Ca4MgTe5 in R-3m; PET-OMAD-S (machine-learned potential); formation energy from the elements -1.49 eV per atom
SrAuAs in P-6m2; DFT-PBEsol; formation energy from the elements -0.91 eV per atom
Zn2PS4 in I-42m; DFT-HSE06 (remark: doubtful: it includes the strain energy of another functional's geometry); formation energy from the elements -0.39 eV per atom
Sn3PbSe2Te2 in Fmm2; DFT-r2SCAN; formation energy from the elements -0.37 eV per atom
L12 Ti3Al in Pm-3m; PET-OMAD-S (machine-learned potential); formation energy from the elements -0.26 eV per atom [measured: Ti3Al (P63/mmc): formation enthalpy -100 kJ/mol]
Mo4GeSn3 in P-43m; DFT-r2SCAN; formation energy from the elements 1.38 eV per atom
ZrTaFe2 in P4/mmm; DFT-HSE06 (remark: doubtful); formation energy from the elements 0.06 eV per atom
Na3NbS2Se2 in Fmm2; OFR2; formation energy from the elements -1.12 eV per atom